Computed values

formula, symmetry, case, measured, method, remark, result
Sr₂ZrTiO₆, Pmm2, at 2 gigapascals, -, WC, -, electron effective mass 1.48 m_e
Sr₂ZrFeO₆, Fm3̄m, -, -, LAK, -, density of states within about 0.2 eV of the Fermi level 0.423 states/eV per atom; spin polarisation near the Fermi level -99.96 %; largest spin moment on one atom 1.818 μB
NaAuC₂N₂, R3̄, -, -, optB88-vdW, -, electron effective mass 0.24 m_e
Ba₂AgAuBi₂, P6̄m2, -3% axial strain in the [0001] direction, -, DFT (r2SCAN), -, "energy relative to the unstrained cell 4.418 meV/atom; uniaxial stress, positive in tension -1.373 GPa"
breithauptite (nickel monoantimonide), -, +2% axial strain in the [0001] direction, -, DFT-PBEsol, -, lowest optical phonon at the zone centre (negative if imaginary) 136.1 cm⁻¹
InGaAsSb, Pmm2, -, -, DFT-PBEsol, -, lowest optical phonon at the zone centre (negative if imaginary) 47.29 cm⁻¹
InGa2N3, P3m1, +4.5% shear strain between [11-20] and [0001], -, GFN1-xTB (tight binding), -, energy relative to the unstrained cell 2.972 meV/atom; shear stress 1.487 GPa
In₃GaSe₄, P3m1, -, -, HSE06@PBE, -, calculated smallest direct gap 0.950 eV
indium monoantimonide, P4/nmm, -, InSb (F-43m): formation enthalpy = -30.5 kJ/mol, DFT (r2SCAN), doubtful: it includes the strain energy of another functional's geometry, formation energy 0.18 eV/atom
K₆MnTe₄, P6₃mc, ferromagnetic, -, SCAN, doubtful: it includes the strain energy of another functional's geometry, formation energy -1.11 eV/atom
WMoIr₂Co₄, Amm2, -, -, PW91, -, density of states within about 0.2 eV of the Fermi level 0.775 states/eV per atom; spin polarisation near the Fermi level 9.40 %; largest spin moment on one atom 0.568 μB
Hf2ZrTiO8, P-42m, "-1.5% biaxial strain in the (001) plane, other dimensions held", -, DFT (LDA), -, mean distance to the nearest neighbour 1.962 Å; shortest distance from Ti to its first shell of neighbours 1.845 Å; longest distance from Ti to its first shell of neighbours 1.845 Å